MgZnTi2O6 (R3) by DFT-r2SCAN => formation energy -2.96 eV per atom
Ba2Mg(BO3)2 (R-3m) by DFT-HSE06 => net magnetic moment 0.00 μB per atom
Li2Mn3O7 (P-1) by DFT-r2SCAN (remark: without scattering by spins) => lattice thermal conductivity along a at 300 K by the Boltzmann equation in r2SCAN 9.54 W/(m K), lattice thermal conductivity along b at 300 K by the Boltzmann equation in r2SCAN 10.89 W/(m K), lattice thermal conductivity along c at 300 K by the Boltzmann equation in r2SCAN 19.91 W/(m K), mean lattice thermal conductivity with one isotope of each element at 300 K by the Boltzmann equation in r2SCAN 15.15 W/(m K), lattice thermal conductivity in its best direction at 300 K by the Boltzmann equation in r2SCAN 21.54 W/(m K)
chalcopyrite zinc tin arsenide (I-42d) by DFT-r2SCAN => volume 25.3 Å³ per atom [experimental value: volume 25.04 Å³/atom (diffraction)]
barium indium tantalate (Ba2InTaO6) (Fm-3m) by DFT-r2SCAN => net magnetic moment 0.00 μB per atom
V8O (P4_2/mnm) by r2SCAN+rVV10 => shear modulus 74 GPa, Young's modulus 198 GPa
ScCu6Si2 (P4/mmm), (111) facet by DFT-r2SCAN => surface energy 1.55 J/m²
orthorhombic calcium titanium oxide by the Bethe-Salpeter equation for an X-ray absorption spectrum (on r2SCAN's bands) (remark: at one of O's 2 sites) => cross-section at the first peak of the O K edge by the Bethe-Salpeter equation 1.79 Mb
MgGeO3 (Pbca) by DFT-HSE06 => calculated least direct gap 4.99 eV [experimental value: optical gap 5.68 eV (polycrystal, 295 K, diffuse reflectance)]
MgNi3Si2 (Imm2) by DFT-r2SCAN => resistivity at 300 K 26.5 μΩ cm
Ta2Fe3Ge (P6_3/mmc) by DFT-r2SCAN => largest atomic moment 2.28 μB, magnetisation 0.00 T, size of the spin polarisation at Fermi level 0.00 %, lead of parallel spins over the best other order -17 meV per magnetic atom
KBa2LaF8 (I4/mmm), (213) facet by DFT-r2SCAN => surface energy 0.48 J/m²
tetragonal Nb4N3, (110) facet by DFT-PBEsol => surface energy 2.57 J/m²
γ-titanium monohydride (P4_2/mmc) by DFT-r2SCAN => density 4.10 g/cm³, energy above competing phases -9 meV/atom, cohesive energy 3.92 eV/atom, states at Fermi level 0.44 per eV per atom
Ca2VO3 (P-3m1), temperature: 300, mass of: V, mass: 180.0 by Boltzmann equation in r2SCAN+U, with V's mass set to 180 => mean width of the phonons, as a share of their frequency, at 300 K by the Boltzmann equation in r2SCAN+U, with one element's mass changed 1.10 %, share of the lattice thermal conductivity that is tunnelling between modes at 300 K by the Boltzmann equation in r2SCAN+U, with one element's mass changed 1.00 %, share of the heat-carrying phonons' scattering that is by four-phonon collisions at 300 K by the Boltzmann equation in r2SCAN+U, with one element's mass changed 7.0 %, free path beyond which half of the heat is carried at 300 K by the Boltzmann equation in r2SCAN+U, with one element's mass changed 52.1 nm
thortveitite-type cadmium pyroarsenate by r2SCANh => formation energy -1.43 eV per atom
HfMoN (P-62m) by DFT-r2SCAN => calculated band gap 0.00 eV
Ho2Mo2C3 (C2/m) by DFT-r2SCAN => shear modulus 110 GPa, Young's modulus 271 GPa
Mn3Sn2Ge (P6/mmm) by DFT-r2SCAN => formation energy -0.02 eV per atom
Cu3NbTe2Se2 (Cmm2) by DFT-HSE06 => net magnetic moment 0.00 μB per atom
Hf4RhHg (P4/mmm) by DFT-r2SCAN => net magnetic moment 0.00 μB per atom
ilmenite-type manganese metastannate by DFT-HSE06 => free path beyond which half of the heat is carried at 300 K by the Boltzmann equation in HSE06 56.4 nm, share of the heat-carrying phonons' scattering that is by four-phonon collisions at 300 K by the Boltzmann equation in HSE06 7.7 %
niobium monoxide (NbO) (Pm-3m) by HSE06, intrinsic part, bands filled at 300 K => spin Hall conductivity in HSE06 -32 ħ/e S/cm, spin Hall conductivity in HSE06 with the spin along its own flow 0 ħ/e S/cm
Ca2Al2O5 (Ima2), (310) surface by DFT-r2SCAN (remark: may be polar) => surface energy 1.64 J/m²